Computed values

crystal	symmetry	system	functional	remark	result	experimental value
tetragonal YAc3Nb4O16	P-4, no. 81	-	r2SCAN+rVV10	-	density 6.74 g/cm³; energy above competing phases 14 meV/atom; cohesive energy 7.15 eV/atom	-
trigonal TlGe3TeI5	P3m1, no. 156	-	HSE06 with spin-orbit coupling	-	Rashba coefficient of the valence edge in HSE06 1.03 eV Å; overall share of the conduction edge's spins on one axis in HSE06 50 %; excess of the least direct gap over the band gap with spin-orbit coupling in HSE06 0.05 eV; overall share of the valence edge's spins on one axis in HSE06 50 %; valley splitting of the valence edge in HSE06 0.000 meV	-
hexagonal Na2Cu2ZnTe3	P63mc, no. 186	-	the Wannier-Mott model (on r2SCAN's masses and permittivity)	-	radius of the exciton by the Wannier-Mott model 36.3 Å; binding energy of the exciton by the Wannier-Mott model 0.027 eV	-
trigonal Y4ScGe3	P-31m, no. 162	-	GGA-PBE	-	net magnetic moment 0.00 μB/atom	-
tetragonal Ti2W4Tc	I4/mmm, no. 139	-	r²SCAN	-	resistivity at 300 K of a square wire 8 nm wide in r2SCAN 17.9 μΩ cm	-
hexagonal bismuth(III) chloride	P63/m, no. 176	-	r2SCAN+rVV10	-	formation energy -1.21 eV/atom	BiCl3 (phase not stated): formation enthalpy -379.1 kJ/mol (298 K)
orthorhombic rhodium ditelluride	Pnma, no. 62	-	r²SCAN	-	phonon-limited resistivity at 300 K 60.2 μΩ cm	-
tetragonal Mo5Re3	P-4m2, no. 115	-	phonons alone in PBEsol, at 300 K	-	mean free path of electrons at 300 K 1.8 nm	-
hexagonal disodium peroxide	P63/mmc, no. 194	-	r2SCAN+rVV10	-	volume 12.0 Å³/atom	Na2O2 (P-62m): volume 12.48 Å³/atom (diffraction)
ZrSiS	P4/nmm	-	r²SCAN	-	logarithmic mean energy of the phonons that couple 29.9 meV; product of λ and the phonons' mean square energy in r2SCAN 120 meV²	-
monoclinic CoRuSb2	P21/c, no. 14	element: Sb	a learned potential, harmonic, on a structure that the potential relaxed and DFT didn't	-	lowest optical phonon at Γ (negative if imaginary) by a learned potential 66 cm⁻¹; highest phonon at Γ without the LO shift by a learned potential 269 cm⁻¹; lowest phonon among the waves that double the cell (negative if imaginary) by a learned potential 56 cm⁻¹; most imaginary phonon (negative, or 0 if there is none) by a learned potential 0 cm⁻¹; top of the phonon spectrum by a learned potential 269 cm⁻¹; mean phonon frequency by a learned potential 170 cm⁻¹	-
monoclinic KSbS2	C2/c, no. 15	-	r2SCAN+rVV10	-	volume 28.6 Å³/atom	-
orthorhombic aluminium tetraoxycarbide	Cmc21, no. 36	-	HSE06	-	formation energy -2.40 eV/atom	formation enthalpy -2303 kJ/mol (powder, 298.15 K, vapour pressure measurements)
scheelite-type yttrium vanadate	-	-	r²SCAN	without LO-TO splitting	highest zone-center phonon frequency 847 cm-1	highest zone-centre phonon 829.4 cm⁻¹ (Raman scattering)
tetragonal ScZrZn	I4mm, no. 107	-	r²SCAN	-	density 5.49 g/cm³; energy above competing phases 49 meV/atom; cohesive energy 3.95 eV/atom; states at Fermi level 1.13 per eV per atom	-
trigonal Er2LuHg6	P-3m1, no. 164	-	r²SCAN	-	formation energy -0.45 eV/atom	-